chromium iron zinc nitride CrFe₂ZnN (P4/mmm, #123) by MACE-MPA-0 (machine-learned potential) → bulk modulus 145 GPa
titanium platinum silicide TiPtSi (F4̄3m, #216), +3% biaxial strain parallel to (110) by DD-RSH-CAM → computed band gap 1.2 eV
HfSe₂ (hafnium diselenide) (P2₁/c, #14) by MS0 → computed band gap 0.8 eV; vs measured: HfSe2 (P-3m1): band gap = 1.13 eV (n-type)
Ca₂Co₂BSi (Immm, #71), -2% biaxial strain parallel to (100) by GGA-PBEsol → density of states within about 0.2 eV of the Fermi level 0.491 states/eV per atom, mean in-plane stress, positive in tension -2.996 GPa
Be₂Cd₃SeS₄ (Cm, #8) by HSE → computed band gap 2.8 eV
silver boride Ag₂B (P6₃/mmc, #194) by AM05 → lowest optical phonon at the zone centre (negative if imaginary) 59.66 cm⁻¹
Zr-Pt-Ga-Bi compound Zr₂Pt₂GaBi (I4̄2d, #122) by r²SCAN → density 11.04 g/cm³, mean distance to the nearest neighbour 2.685 Å, lattice constant a 6.359 Å, lattice constant c 12.67 Å, mean distance from the Bi site to its 4 nearest neighbours 2.809 Å
Y2PtAg (Fm-3m) by r²SCAN → lattice constant a 7.084 Å, density 8.984 g/cm³, mean distance to the nearest neighbour 3.067 Å
gallium indium aluminum oxide GaInAl₂O₆ (P3̄m1, #164) by GGA-PBEsol → volume 10 Å³/atom
Sc-Zr-Ru-Pt compound ScZrRuPt (F4̄3m, #216), +1% biaxial strain parallel to (001) by GGA-PBEsol → density of states within about 0.2 eV of the Fermi level 0.685 states/eV per atom, mean Fermi velocity 4.581 10⁵ m/s, mean in-plane stress, positive in tension -0.277 GPa
α-VIr by DFT-LDA → mean Fermi velocity 2.913 10⁵ m/s
Hf₂TaCN₂ (I4mm, #107), keeping the Hf₂ZrCN₂ lattice by r²SCAN → computed band gap 0.0 eV
copper indium tungsten oxide CuInW₂O₈ (C2/c, #15) by HSEsol → volume 11 Å³/atom; vs measured: volume = 11.68 Å³/atom (diffraction)
AlB2-type VB2 (P6/mmm) by rMS-RPBEl → volume 8 Å³/atom; vs measured: volume = 7.93 Å³/atom (295 K, diffraction)
AlB2-type niobium diboride (P6/mmm, #191) by GGA-PBEsol → resistivity from phonons at 300 K (in the basal plane) 8.622 μΩ cm, resistivity from phonons at 300 K (along c) 8.386 μΩ cm, electron-phonon coupling constant λ 0.683, electrons' mean free path at 300 K 7.677 nm; vs measured: resistivity = 12 μΩ cm (295 K, handbook value), resistivity = 12 μΩ cm (298 K, probably sintered sample), electron–phonon coupling constant = 0.36 (polycrystal, by McMillan's formula, McMillan formula from calorimetric Tc and Debye temperature)
ScGaAl2N4 (P3m1), at 6 GPa by PET-OMat-S (machine-learned potential) → volume 11 Å³/atom
Li-Sr-Bi compound LiSrBi (P4/nmm, #129) by PET-OMat-S (machine-learned potential) (remark: without LO-TO splitting) → highest zone-center phonon frequency 329 cm-1
Mg-Sc-Ir compound Mg₃Sc₄Ir (P4/mmm, #123) by BEEF-vdW → volume 22 Å³/atom
Ca-Cu compound Ca₃Cu₂ (P3̄m1, #164) by GGA-PBEsol → formation energy 0.0 eV/atom
potassium silver zinc sulfide KAgZnS₂ (P2/c, #13) by r²SCAN → mean electron effective mass 0.38 m_e
Al₂SSe₂ (C2/m, #12) by r²SCAN+D3(BJ) → lowest optical phonon at the zone centre (negative if imaginary) 37.71 cm⁻¹, mean lattice thermal conductivity at 300 K 5.449 W/(m K), mean lattice thermal conductivity at 300 K with a single isotope of each element 5.536 W/(m K)
Y₄S₂TeSeH₄ (C2/m, #12) by PET-OMAD-S (machine-learned potential) → volume 16 Å³/atom
Pb2SrS3 (P-3m1) by WC → lowest optical phonon at the zone centre (negative if imaginary) 50.69 cm⁻¹
Te₄SbAs₃I₄ (Cm, #8) by DFT-LDA (remark: doubtful: it includes the strain energy of another functional's geometry) → formation energy -0.3 eV/atom
Zr-Ta-Sn compound ZrTaSn (P4/nmm, #129) by GGA-PBEsol → formation energy -0.4 eV/atom
lithium magnesium hydride Li₂MgH₄ (I4/mmm, #139) by PET-OMat-S+D3(BJ) (machine-learned potential) (remark: without LO-TO splitting) → highest zone-center phonon frequency 1751 cm-1
cesium calcium cadmium antimonide Cs₂CaCdSb₂ (P4̄m2, #115) by r²SCAN50 → computed band gap 3.2 eV
Ba2SnF8 (C2/m) by GGA-PBEsol → mean electron effective mass 0.79 m_e
Zn3BeN2O (P4/mmm) by SevenNet-0 (machine-learned potential) → shear modulus (Hill average) 35.08 GPa, Young's modulus (Hill average) 97.51 GPa, elastic constant C11 240.1 GPa, elastic constant C12 87.69 GPa, elastic constant C13 112.3 GPa, elastic constant C33 225.2 GPa
indium aluminum nitride InAl₄N₅ (Imm2, #44), -1% biaxial strain parallel to (001) by HSE → computed band gap 3.4 eV; vs measured: Al0.8In0.2N (alloy, P63mc): band gap = 4.24 eV (film, along c, 300 K, spectroscopic ellipsometry)
calcium cobalt tin germanide CaCo₃SnGe (P6̄m2, #187) by mBEEF → density of states within about 0.2 eV of the Fermi level 0.635 states/eV per atom
Sc-Co-Ru-Ir compound Sc₂Co₂RuIr (C2/m, #12) by r²SCAN → mean distance from Ru to its 6 nearest neighbours 2.566 Å, mean distance from Co to its 6 nearest neighbours 2.482 Å